DFT results

| compound | space group | experiment | functional | remark | result |
|---|---|---|---|---|---|
| VSiF6 | P-31c | - | r2SCAN+U | - | maximum magnetic moment on an individual atom 2.32 μ_B; net magnetization 0.00 T; energy of the lowest non-ferromagnetic order relative to the ferromagnetic state -1 meV per magnetic atom |
| L12 NiPt3 | - | - | DFT (PBEsol) | the magnetic order is undecided | magnetic moment 0.25 Bohr magnetons per atom |
| Y2Co7 | R-3m | - | DFT (PBE) | - | formation energy per atom -0.15 eV atom⁻¹ |
| K2ThF6 | P-62m | - | DD-r2SCANH with spin-orbit coupling | - | computed energy gap 12.11 eV |
| Be2B3 | R-3m | - | DFT (PBE) | - | magnetic moment 0.00 Bohr magnetons per atom |
| c-BN | - | BN (hexagonal (layered), P63/mmc): smallest direct gap 6.42 eV (film, 300 K, photocurrent excitation spectroscopy) | HSE06 hybrid DFT | - | computed smallest valence-to-conduction band separation at the same k-point 10.59 eV |
| Ca2CoO4 | Cmce | - | r2SCAN+U | - | cell volume per atom 11.3 Å3/atom |
| EuSe2 | I4/mcm | - | the Hubbard-I limit (on PBEsol, with multiplets scaled to measurement) | - | valence of the f ion in the Hubbard-I limit 2 |
| RbDyZnTe3 | Cmcm | - | HSE06 hybrid DFT | 4f levels left out | computed energy gap 2.10 eV |
| tetragonal perovskite SrSnO3 | - | - | r2SCAN meta-GGA | - | optical dielectric constant calculated with r2SCAN 3.94 |
| ThUOs6B2 | Fm-3m | - | r2SCAN meta-GGA | - | magnetic moment 0.06 Bohr magnetons per atom |
| MnPaF6 | Fm-3m | - | r2SCAN+U | - | cell volume per atom 20.0 Å3/atom |